Benchmark for Cu3Se2 (P-421m)

Formation energy. Calculations give -0.131 eV/atom with DFT (PBE), -0.191 eV/atom with DFT (r2SCAN), -0.138 eV/atom with DFT (PBEsol), -0.182 eV/atom with r²SCAN+rVV10, -0.135 eV/atom with PET-OMAD-S (machine-learned potential), -0.122 eV/atom with rev-vdW-DF2, -0.143 eV/atom with MACE-MPA-0 (machine-learned potential), -0.145 eV/atom with PET-OMat-S (machine-learned potential) and -0.192 eV/atom with PET-MAD-S 1.6 (machine-learned potential). Measurements give -96.8 kJ/mol, or -0.20065 eV/atom (formation enthalpy, 298 K) and -94.6 kJ/mol, or -0.1961 eV/atom (formation enthalpy, powder, 298.15 K, EMF).

Lattice constant c. Calculations give 4.374 Å with DFT (PBE), 4.323 Å with DFT (r2SCAN) and 4.333 Å with DFT (PBEsol). Experiment gives 4.276 Å (umangite, tetragonal), 4.279 Å (Cu3Se2 type, tP10) and 4.282 Å (umangite).

Lattice constant a. Calculations give 6.238 Å with DFT (PBEsol), 6.389 Å with DFT (PBE) and 6.331 Å with DFT (r2SCAN). In the lab it is 6.402 Å (umangite, tetragonal) and 6.406 Å (umangite).

Density. Calculations give 6.68 g/cm³ with DFT (r2SCAN), 6.79 g/cm³ with r²SCAN+rVV10, 6.6 g/cm³ with rev-vdW-DF2, 6.483 g/cm³ with DFT (PBE) and 6.867 g/cm³ with DFT (PBEsol). In the lab it is 6.604 g/cm³ (umangite, tetragonal, 298 K, natural mineral).

Volume. Calculations give 16.79 Å³/atom with PET-OMAD-S (machine-learned potential), 17.34 Å³/atom with PET-MAD-S 1.6 (machine-learned potential), 17.06 Å³/atom with r²SCAN+rVV10, 16.86 Å³/atom with DFT (PBEsol), 18.05 Å³/atom with MACE-MPA-0 (machine-learned potential), 17.34 Å³/atom with DFT (r2SCAN), 17.72 Å³/atom with SevenNet-0 (machine-learned potential), 17.54 Å³/atom with rev-vdW-DF2, 17.86 Å³/atom with DFT (PBE) and 17.66 Å³/atom with PET-OMat-S (machine-learned potential). Experiment gives 17.56 Å³/atom (diffraction) and 17.54 Å³/atom (diffraction).